Calculated properties

PBEsol predicts that delafossite PdCoO2 [R-3m] (+1.5% uniaxial strain along [1-100]) has a mean atomic volume of 10.2 A^3/atom.

r2SCAN gives B2 CuPd [Pm$\bar{3}$m] a mean atomic volume of 13.2 A^3/atom. In the lab, it shows a volume of 13.34 Å³/atom (diffraction).